Computed values

Experiment gives HfSiO4 (amorphous) a band gap of 6.0 eV. With DFT (PBE), we obtain for HfSiO4 (Pmmm) a theoretical band-gap energy of 1.86 eV. Calculations on pyrite-type PdF2 with DFT (PBE) (remark: doubtful: a missing or small moment may come from starting with too little spin, or none) yield an electronic density of states near the Fermi level (within about 0.4 eV) of 0.687 states/eV per atom. Calculations on SnCSi22 (Amm2, #38) with GFN1-xTB (tight binding) yield a Vickers hardness (empirical model) of 7.200 GPa, a longitudinal sound velocity v_l (polycrystalline) of 7.873 km s⁻¹, a polycrystalline transverse sound velocity of 4.410 km s⁻¹ and an elastic-constant Debye temperature T_D of 528.6 K. Calculations on the Zn_Al defect (site 1 of 6) in Ta2NbWAl12 (Pmmm, #47) (substituted fraction x = 1/24) with r2SCAN+SOC yield an electronic density of states near the Fermi level (within about 0.4 eV) of 0.150 states/eV per atom. With DFT (PBE), we obtain for a (010)-oriented Ta2NbC3 surface (Immm, #71) (9.0 Å slab) an avg. NN distance r_NN of 2.138 Å, a film thickness measured between the outermost atomic centers of 6.821 Å and a shortest interatomic distance of 2.048 Å. In the lab, the (110) surface of InP (F-43m) shows an electron affinity of 4.4 eV ((110) face, derived from the photoelectric threshold). Calculations on the (110) surface of zinc-blende InP (F-43m) (12.5 Å film) with DFT (PBE) yield an EA of 4.04 eV. With DFT (r2SCAN), we obtain for a (110)-oriented CaH2 surface (Fm-3m, #225) (22.8 Å slab) (remark: doubtful: it includes the strain energy of another functional's geometry) a surface energy of 0.65 J/m². Calculations on the (10-10) surface of C14 YOs2 (P63/mmc) (13.6 Å film) with DFT (PBEsol) yield a surface energy of 2.36 J/m². With DFT (PBE), we obtain for the (100) surface of NiCu6 (C2/m) (8.4 Å film) (remark: doubtful: the k-mesh, or the interpolation on it, may be too coarse) an electronic density of states near the Fermi level (within about 0.2 eV) of 0.450 states/eV per atom. Calculations on the S_N defect (site 3 of 4) in alpha-Ge3N4 (substituted fraction x = 1/16) with r2SCAN+D3(BJ) (remark: doubtful: it includes the strain energy of another functional's geometry) yield a substitution energy E_sub of 2.65 eV. With DFT (PBEsol), we obtain for V substituting for Ti in pyrophanite (MnTiO3) (R-3) (1 in 8) a net spin magnetisation per cell of 1 Bohr magnetons and a maximum atom-resolved spin moment of 3.812 Bohr magnetons. Experiment gives Pd (fcc, Fm-3m) a mean surface energy of 2.1 J/m². With DFT (PBEsol), we obtain for a (001)-oriented Pd surface (5.8 Å slab) a surface energy of 1.94 J/m². With SevenNet-l3i5 (machine-learned potential), we obtain for the neutral v_Cu defect in LiYCu4 (F-43m, #216) (24-atom cell, chemical potentials of the pure elements) a defect formation energy of 1.07 eV. Calculations on a (110)-oriented zinc-blende InN surface (5.4 Å slab) with DFT (LDA) yield an IP of 5.49 eV. With DFT (r2SCAN), we obtain for a (11-20)-oriented NiPt surface (P-6m2, #187) (5.4 Å slab) a work function Φ of 4.94 eV. With DFT (r2SCAN), we obtain for the Cd_Al defect in Ga3AlP2As2 (P1, #1) (substituted fraction x = 1/4) a substitution energy E_sub of 1.86 eV. Calculations on Al4B4N4As3P (P-6m2, #187) with PBE+D3(BJ) yield a V/N of 14.7 Å³/atom. With SevenNet-l3i5 (machine-learned potential), we obtain for Au2Ag3Pd3In2 (Pm, #6) a polycrystalline shear modulus in the Voigt-Reuss-Hill approximation of 23.99 GPa, an isotropic Young's modulus in the Voigt–Reuss–Hill (VRH) scheme of 66.72 GPa, a highest Γ-point phonon frequency of the simulation cell of 182.6 cm-1, a ν (Hill average) of 0.391, a longitudinal sound velocity v_l (polycrystalline) of 3.389 km s⁻¹ and a polycrystalline transverse sound velocity of 1.436 km s⁻¹. Calculations on a (110)-oriented Mg3ZnO4 surface (P4/mmm, #123) (10.6 Å slab) with r2SCAN+D4 yield an IP of 4.90 eV. Calculations on the (010) surface of InAl3As4 (Cm) (8.2 Å film) with DFT (PBEsol) yield a surface energy of 0.64 J/m². Measurements on Bi2Te3 (R-3m) find an electron affinity of 5.2 eV. Calculations on a sheet of Bi2Te3 (R-3m) (2 layers) with DFT (LDA) yield an EA of 4.47 eV. With SevenNet-0 (machine-learned potential), we obtain for ZrTi4N5 (R-3m, #166) a single-crystal elastic constant C44 of 179.9 GPa and a ν (Hill average) of 0.298. Calculations on the neutral H_i defect in L12 Ni3Fe (nickel-rich, 32 atoms/cell) with PET-OMat-S (machine-learned potential) yield a defect formation energy of 0.11 eV. With r2SCAN+rVV10, we obtain for Mn substituting for Cr in CrF2 (P21/c) (under -1.2% of biaxial strain in the (100) plane, 1 in 12) a theoretical maximum bandgap in the neighbourhood of the Fermi energy of 1.315 eV and a theoretical E_LUMO − E_HOMO of 1.315 eV. In the lab, MgZnO2 (alloy, P63mc) shows a band gap of 4.5 eV (film). Calculations on MgZnO2 (P3m1, #156) with HSE06@PBE yield a theoretical band-gap energy of 3.46 eV. With PBEsol+D3(BJ), we obtain for a sheet of CdHgPCl (R3m) (3 layers) (remark: doubtful: the k-mesh, or the interpolation on it, may be too coarse) a work function Φ of 4.46 eV. Calculations on SrPbF4 (R-3m) with RPBE+D3 yield a theoretical minimum direct band gap of 5.094 eV. Calculations on a sheet of MoSSe (P-3m1) (2 layers) with LDA+SOC yield an EA of 4.87 eV. With DFT (LDA), we obtain for the Sb_Sn defect in SnSiGe2 (P-4m2, #115) (12.5% Sb doping) a lattice parameter a of 4.088 Å, a unit-cell edge length c of 5.793 Å, an average distance from the dopant site to its 4 nearest neighbors of 2.630 Å and a relative change in volume per atom of 0.748 %. Calculations on Ta3GeSi5 (C2, #5) with DFT (PBE) yield a lattice parameter a of 4.837 Å, a cell parameter along the b axis of 8.392 Å, a unit-cell edge length c of 6.630 Å, a ρ of 9.329 g cm⁻³, an avg. NN distance r_NN of 2.582 Å and a β (conventional cell) of 90.11 degrees. Experiment gives Si3N4 (amorphous) an electron affinity of 2.1 eV. With DFT (PBEsol), we obtain for a (0001)-oriented β-Si3N4 surface (5.8 Å slab) an EA of 3.92 eV. Calculations on the (11-20) surface of Ge5Si3C2 (R3m) (7.2 Å film) with PBE+D3 yield an electronic density of states near the Fermi level (within about 0.2 eV) of 0.294 states/eV per atom.